First-principles data

cubic TiFeNiAl in F-43m, no. 216 / OFR2 / mean atomic volume: 12 A^3/atom
Sn7C in Amm2 / HSE06 / mean atomic volume: 30 A^3/atom
tetragonal MgSc2Ni in P4/mmm, no. 123 / HSE03+SOC / mean atomic volume: 20 A^3/atom
orthorhombic FeNi4 in Immm, no. 71 / r2SCAN / mean atomic volume: 11 A^3/atom
tetragonal TiV5W2 in I4/mmm, no. 139 / LDA / mean atomic volume: 14 A^3/atom
tetragonal B4CO4 in I-4, no. 82, at 10 GPa / PET-OMAD-S (machine-learned potential) / mean atomic volume: 6 A^3/atom
cubic MgRh2Ga in Fm-3m, no. 225 / HSEsol / mean atomic volume: 13 A^3/atom
hexagonal Zr2N2Te in P63/mmc, no. 194, at 5 GPa / PBEsol / mean atomic volume: 16 A^3/atom
tetragonal bismuth tantalate in I41/a, no. 88 / WC / mean atomic volume: 13 A^3/atom; vs observed: BiTaO4 (Pnna): volume = 13.72 Å³/atom (diffraction)
AuSn in Pm-3m / r2SCAN / mean atomic volume: 22 A^3/atom; vs observed: AuSn (P63/mmc): volume = 22.35 Å³/atom (diffraction)
trigonal barium disilicide / PET-OMAD-S (machine-learned potential) / mean atomic volume: 25 A^3/atom; vs observed: volume = 25.20 Å³/atom (diffraction)
CaIn2O4 in P21/m / r2SCAN / mean atomic volume: 14 A^3/atom
TaGeSb in P4/nmm / r2SCAN / mean atomic volume: 19 A^3/atom
MgZnS2 in Pmc21 / Hartree-Fock / mean atomic volume: 23 A^3/atom
orthorhombic Cd2Zn3S2Se3 in Imm2, no. 44, biaxially strained by +1.5% in the (001) plane / Stillinger-Weber (force field) / mean atomic volume: 24 A^3/atom
rhombohedral LuIn3GaN5 in R3m, no. 160 / BLYP / mean atomic volume: 16 A^3/atom
orthorhombic La2AuAg3 in Pmm2, no. 25, at 2 GPa / r2SCAN / mean atomic volume: 24 A^3/atom
orthorhombic WZr2TiN4 in Pmm2, no. 25 / PBEsol / mean atomic volume: 11 A^3/atom
half-Heusler HfRhBi / LDA / mean atomic volume: 21 A^3/atom
rhombohedral Al2AsSb in R3m, no. 160 / PBEsol / mean atomic volume: 26 A^3/atom
cubic Y2IrRh in Fm-3m, no. 225 / rMS-RPBEl / mean atomic volume: 20 A^3/atom
Ti3Ru in Fm-3m / rVV10 (remark: doubtful) / mean atomic volume: 16 A^3/atom
monoclinic In4N3P in Cm, no. 8 / r2SCAN / mean atomic volume: 18 A^3/atom
cubic Rb2AgRhF6 in Fm-3m, no. 225 / r2SCAN / mean atomic volume: 16 A^3/atom